Calculated properties

formula  symmetry  case  functional  result  measured
SnSe  Cmc21, No. 36  -  r²SCAN+rVV10 with independent particles and HSE06's gap  electronic contribution to the relative permittivity at the independent-particle level 15.23; polarization-dependent absorption edge shift 0.24 eV; photovoltaic efficiency limit for an absorber thickness of 30 nm 12.7 %; absorption coefficient at 589 nm 28.15 per μm  SnSe (Pnma): electronic permittivity 18 (single crystal, along b, 295 K, far-infrared reflectance)
BCN  Amm2, No. 38  gap: HSE06, wavelength: 589, thickness: 500  r²SCAN with independent particles and HSE06's gap  electronic contribution to the relative permittivity at the independent-particle level 6.88  -
TaCuRb2S4  Fddd, No. 70  -  r²SCAN+rVV10 with independent particles and HSE06's gap  electronic contribution to the relative permittivity at the independent-particle level 4.58; Abbe number Vd 12.1; polarization-dependent absorption edge shift 0.22 eV; photovoltaic efficiency limit for an absorber thickness of 500 nm 2.0 %; absorption coefficient at 589 nm 0.00 per μm  -
Ba2ZnMoO6  Fm-3m  -  r²SCAN with independent particles and HSE06's gap  electronic contribution to the relative permittivity at the independent-particle level 5.05; Abbe number Vd 17.5; polarization-dependent absorption edge shift 0.00 eV; absorption coefficient at 589 nm 0.00 per μm  -
rhombohedral Bi2Te3  R-3m, No. 166  gap: own, wavelength: 589, thickness: 500  r²SCAN+D3 with independent particles and r²SCAN+D3's gap  electronic contribution to the relative permittivity at the independent-particle level 25.92  electronic permittivity 85 (single crystal, in the basal plane, infrared optics)
MgCuAsSe4  I-4, No. 82  -  r²SCAN+rVV10 with independent particles and HSE06's gap  electronic contribution to the relative permittivity at the independent-particle level 9.40; polarization-dependent absorption edge shift 0.06 eV; absorption coefficient at 589 nm 43.56 per μm  -
Ni2CsTe3  P-3m1, No. 164  -  r²SCAN+rVV10 with independent particles and r²SCAN+rVV10's gap  electronic contribution to the relative permittivity at the independent-particle level 17.56; polarization-dependent absorption edge shift 0.33 eV  -
RbBr2Cl  R3m, No. 160  -  r²SCAN+rVV10 with independent particles and HSE06's gap  electronic contribution to the relative permittivity at the independent-particle level 3.98; polarization-dependent absorption edge shift 0.01 eV; photovoltaic efficiency limit for an absorber thickness of 500 nm 1.1 %; absorption coefficient at 589 nm 0.00 per μm  -
ScHgRbSe3  Cmcm, No. 63  gap: own, wavelength: 2000, thickness: 500  r²SCAN+rVV10 with independent particles and r²SCAN+rVV10's gap  electronic contribution to the relative permittivity at the independent-particle level 7.28  -
AlSb  -  -  r²SCAN+rVV10 with independent particles and HSE06's gap  electronic contribution to the relative permittivity at the independent-particle level 10.00; polarization-dependent absorption edge shift 0.00 eV; absorption coefficient at 589 nm 0.00 per μm  electronic permittivity 10.24
NiMgO3  R-3, No. 148  gap: own, wavelength: 589, thickness: 500  r²SCAN with independent particles and r²SCAN's gap  electronic contribution to the relative permittivity at the independent-particle level 8.80  -
HgCa2Br6  P-31m, No. 162  gap: HSE06, wavelength: 589, thickness: 500  PBE with independent particles and HSE06's gap  electronic contribution to the relative permittivity at the independent-particle level 4.00  -